DFT results

## AgTaF6 (No. 132)
r²SCAN+rVV10 results
volume per atom: 14 A^3/atom
measured: volume 14.98 Å³/atom (diffraction)